optB88-vdW predicts that a (1 1 0) slab of MnTa (Pm-3m) (thickness t = 10.7 Å) has a calculated electronic band gap of 0.00 eV.
r²SCAN predicts that a (11-20) slab of AuGaZr (P-6m2) (thickness t = 6.5 Å) has a calculated electronic band gap of 0.00 eV.
In the lab, bulk CoB (Pnma) shows a band gap of 0 eV (a metal, no gap). r²SCAN+rVV10 predicts that a (1 1 0) slab of cobalt monoboride (CoB) (I41/amd) (thickness t = 4.1 Å) has a calculated electronic band gap of 0.00 eV.
GGA-PBEsol predicts that the (001) surface of FeNi2 (Cmcm) (7.0 Å film) has a calculated electronic band gap of 0.00 eV.
N12 predicts that Hf2La2O5Se2 (I4/mmm) has a calculated electronic band gap of 1.69 eV.
HSE gives Ba2Pb (Pnma) a calculated electronic band gap of 0.39 eV.
HISS+SOC gives a (1 0 0) slab of InKTe2 (I4/mcm) (thickness t = 12.8 Å) a calculated electronic band gap of 2.19 eV.
LDA predicts that a (10-10) slab of Au3Co2Ti3 (P-62m) (thickness t = 11.8 Å) has a calculated electronic band gap of 0.00 eV.
HSE gives AgCuLiTaTe4 (P222) a calculated electronic band gap of 1.70 eV.
HSE predicts that a slab model of the (010) surface of AsScTe (thickness ≈ 8 Å, indices referred to the ordered cell, Sb substituted for the outermost As) has a calculated electronic band gap of 0.00 eV.
MS0 gives a (11-20) slab of HfInSe2 (R3m) (thickness t = 7.2 Å) a calculated electronic band gap of 0.00 eV.
r²SCAN gives Hf6InPb (P-6m2) a calculated electronic band gap of 0.00 eV.
HISS predicts that a (11-20) slab of Sn2SrTe3 (P-3m1) (thickness t = 9.0 Å) has a calculated electronic band gap of 1.80 eV.
GGA-PBEsol predicts that a (11-20) slab of Cu2Se2Sr (P-3m1) (thickness t = 8.2 Å) has a calculated electronic band gap of 0.92 eV.
LDA gives Br7ILi2Y2 (Cm) a calculated electronic band gap of 2.40 eV.
HISS gives the (100) surface of YB (Cmcm) (8.8 Å film) a calculated electronic band gap of 0.00 eV.
HSE predicts that the (010) surface of Au3Ge2 (P-1) (5.3 Å film) has a calculated electronic band gap of 0.00 eV.
When KLaS2 (R-3m) is measured, the band gap is 3.82 eV (doped, band edge in photoluminescence excitation). LDA predicts that potassium lanthanum sulfide (KLaS2) (R-3m) has a calculated electronic band gap of 2.33 eV.
HSE gives a (1 1 0) slab of Hf5Zn (P4/mmm) (thickness t = 6.7 Å) a calculated electronic band gap of 0.00 eV.
r²SCAN gives the (001) surface of Ti3V2N4 (C2/m) (18.6 Å film) a calculated electronic band gap of 0.00 eV.
HISS gives a sheet of YZnPS (R-3m) (2 layers) a calculated electronic band gap of 2.16 eV.
HSE12s predicts that a (0 1 0) slab of Rh3Ta2 (Fdd2) (thickness t = 9.8 Å) has a calculated electronic band gap of 0.00 eV.
HSE predicts that a (1 0 1) slab of Mo4Nb5W (P4/mmm) (thickness t = 6.3 Å) has a calculated electronic band gap of 0.00 eV.
HSE predicts that a (10-10) slab of Al3RuTi2 (P63/mmc) (thickness t = 13.2 Å) has a calculated electronic band gap of 0.00 eV.
HSE gives Cu2Si2Y (I4/mmm) a calculated electronic band gap of 0.00 eV.
TPSS predicts that Bi2O7Si2 (C2/m) has a calculated electronic band gap of 2.46 eV.
In the lab, bulk AgAlTe2 (chalcopyrite, I-42d) shows a band gap of 2.27 eV (300 K). HSE gives a (1 1 0) slab of silver aluminum ditelluride (AgAlTe2) (Pmn21) (thickness t = 7.9 Å) a calculated electronic band gap of 2.21 eV.
GGA-PBEsol predicts that Ag4AlGa3S8 (C2) (remark: doubtful: it relaxed to a cell whose proportions differ from the given one's by over 8%) has a calculated electronic band gap of 1.15 eV.
r²SCAN gives MoTlOI4 (C2) (remark: not the ground state) a calculated electronic band gap of 0.32 eV.
HSE12 predicts that a (1 1 0) slab of In3Zr5 (Fmmm) (thickness t = 7.6 Å) has a calculated electronic band gap of 0.00 eV.
DD-r²SCANH predicts that Cd2NbO7Ta (Cm) has a calculated electronic band gap of 5.86 eV.
GGA-PBEsol predicts that the (001) surface of AgTeF6 (Fm-3m) (8.6 Å film) has a calculated electronic band gap of 0.00 eV.